* scheelite-type CaMoO4 [I4_1/a]: QSGW calculated minimum direct band gap 6.413 eV [observed: band gap = 4.5 eV (tetragonal scheelite, single crystal, optical absorption)]
* MgCN2 [P6_3/mmc], sheared by +4.5% between the [1-100] and [0001] axes: OFR2 calculated minimum direct band gap 4.033 eV
* CaBi2SnO6 [R3], +1% strain along [11-20], no Poisson relaxation: AM05 calculated minimum direct band gap 3.232 eV
* BaSnN2 [I-42d]: HSE06 calculated minimum direct band gap 2.618 eV
* C2H3AgClN [P21/m], at 4.5 GPa: GW (G0W0@r2SCAN) calculated minimum direct band gap 5.080 eV
* InGa3P3As [R3m]: HSE06 calculated minimum direct band gap 1.134 eV
* ordered Mg0.75Cd0.25O [P-43m], lattice parameters set to Mg3ZnO4 values: PBEsol calculated minimum direct band gap 2.357 eV
* cubic CaSiO3 perovskite [Pm-3m], +2% strain along [001], no Poisson relaxation: DSH calculated minimum direct band gap 7.960 eV
* Rb2HgSe [Fm-3m]: WC calculated minimum direct band gap 1.983 eV
* SbF3 [Ama2], at 0.5 GPa: LDA calculated minimum direct band gap 4.754 eV
* akimotoite (MgSiO3) [R-3]: SOGGA calculated minimum direct band gap 6.120 eV [observed: MgSiO3 (enstatite, Pbca): band gap = 8.8 eV (300 K, normal-incidence specular reflectance)]
* ordered Mg0.2Cd0.8S0.4Se0.6 [Imm2], under biaxial strain of +3% in the (001) plane: r2SCAN0 (remark: doubtful: the k-mesh, or the interpolation on it, may be too coarse) calculated minimum direct band gap 2.766 eV
* rhombohedral LaAlO3, sheared by +2.25% between the [1-100] and [11-20] axes: r2SCAN+SOC calculated minimum direct band gap 4.189 eV [observed: unstrained LaAlO3 (perovskite, R-3c): band gap = 5.6 eV]
* Ba2Cu3AgO4 [C2/m], +2% strain along [010], no Poisson relaxation: DD-RSH-CAM+SOC calculated minimum direct band gap 3.627 eV
* Sr4GeS5 [I4], P = 1 GPa: r²SCAN calculated minimum direct band gap 3.018 eV
* TlIrS2 [R-3m]: HSE06 calculated minimum direct band gap 1.426 eV